1. trigonal Mo3MnAl2C2 in #156: BEEF-vdW (remark: doubtful: it includes the strain energy of another functional's geometry) E_f -0.19 eV/atom
2. tetragonal PdCu8 in #139, uniaxial strain ε = +1.2% along [001]: DFT-r2SCAN average transverse strain -0.486 %
3. La3Te4 in I-43d: DFT (LDA) N(E) within ~0.4 eV of EF 0.827 states/eV per atom
4. tetragonal RePt6Zn in #123: SevenNet-0 (machine-learned potential) softest optical mode frequency at q = 0 (negative if unstable) 54.51 cm-1
5. hexagonal Zr4SnC2Sb in #187, under an applied pressure of 6 GPa: MS-B86bl average volume per atom 17.2 A^3/atom
6. SrAg3Al2 in P6/mmm: DFT-PBEsol average volume per atom 20.1 A^3/atom
7. VPt3S8 in C2/m: rVV10 N(E) within ~0.4 eV of EF 0.353 states/eV per atom, spin polarisation near the Fermi level 64.19 %, largest atomic spin magnetic moment 1.182 Bohr magnetons
8. hexagonal SrCoCu4 in #187: DFT-r2SCAN N(E) within ~0.2 eV of EF 0.566 states/eV per atom, spin polarisation near the Fermi level -38.23 %, largest atomic spin magnetic moment 1.641 Bohr magnetons
9. rhombohedral CuGaSeTe in #160: PET-OMat-S (machine-learned potential) average volume per atom 25.9 A^3/atom
10. tetragonal Fe5Co4Mn in #123: MACE-MPA-0 (machine-learned potential) G_VRH 96.70 GPa, VRH Young's modulus 245.9 GPa, second-order elastic constant C11 256.3 GPa, second-order elastic constant C12 142.6 GPa, second-order elastic constant C13 142.0 GPa, second-order elastic constant C33 247.8 GPa
11. La2Zr2O7 in Fd-3m: r2SCAN+SOC electron effective mass 1.09 m_0
12. hexagonal HoFe3Cu2 in #191: MACE-MPA-0 (machine-learned potential) incompressibility 106 GPa
13. cubic UV2 in #227: r2SCAN+SOC calculated bandgap 0.00 eV
14. trigonal PbP2O6F2 in #147: HSE06+D3(BJ) calculated smallest valence-to-conduction band gap at the same k-point 4.640 eV
15. wurtzite InAs: DFT-HSE06 calculated bandgap 0.19 eV; vs observed: InAs (wurtzite, P63mc): band gap 0.48 eV (nanostructure, 10 K, polarized photocurrent spectroscopy)
16. monoclinic Bi2ScS4Cl in #12: DFT-PBEsol electron effective mass 0.25 m_0
17. stannite Cu2CdSiTe4 in I-42m: DFT-PBEsol (remark: doubtful) electron effective mass 0.05 m_0
18. CoAu2CuIn2 in P3m1: PET-OMat-S (machine-learned potential) E_f 0.06 eV/atom
19. monoclinic Sc2Ga2SnO8 in #12: DFT-HSE06 calculated bandgap 4.89 eV
20. orthorhombic SrLuAgSSe2 in #63: DFT-r2SCAN harmonic average of the effective mass of holes over crystal directions 0.446 m_0
21. monoclinic Rb2KI3Br6 in #12: PET-OMAD-S (machine-learned potential) G_VRH 3.19 GPa, VRH Young's modulus 8.77 GPa, Poisson's ratio (Voigt–Reuss–Hill average) 0.374, longitudinal wave velocity of the polycrystalline aggregate 1.963 km s⁻¹, polycrystalline transverse sound velocity 0.881 km s⁻¹, θD^el 89.59 K
22. cubic Nb2MoIr in #225: DFT-PBEsol N(E) within ~0.2 eV of EF 0.849 states/eV per atom, average vF 4.032 10⁵ m/s, G_VRH 99.64 GPa, VRH Young's modulus 264.9 GPa, second-order elastic constant C11 387.2 GPa, second-order elastic constant C12 194.5 GPa
23. rhombohedral Zr6W in #148: DFT-PBEsol average volume per atom 21.0 A^3/atom
24. tetragonal Au2CuPbTe4 in #121: r2SCAN+SOC average volume per atom 31.0 A^3/atom
25. tetragonal GdSH in #129: DFT-r2SCAN largest atomic spin magnetic moment 6.769 Bohr magnetons
26. monoclinic Pb2Ge3C in #8, keeping the Sn2Ge3C lattice: DFT-r2SCAN N(E) within ~0.2 eV of EF 0.090 states/eV per atom
27. triclinic C2H7N3O2 in #2, (010) in-plane biaxial strain of +1.2%: B3LYP calculated smallest valence-to-conduction band gap at the same k-point 5.574 eV
28. orthorhombic SrMgSn2Se4 in #74, Imma-ordered, unlike-pair fraction 62%: DFT-r2SCAN average volume per atom 26.8 A^3/atom
29. rhombohedral Mo3NbC2N2 in #166: DFT-PBEsol E_f -0.29 eV/atom
30. tetragonal Au4Ge in #121: PET-OMat-S (machine-learned potential) E_f 0.07 eV/atom
31. orthorhombic ScInTe3 in #36: evGW0@r2SCAN calculated bandgap 1.68 eV
32. Sr2ZrHfO6 in C2/m: SevenNet-0 (machine-learned potential) average volume per atom 14.1 A^3/atom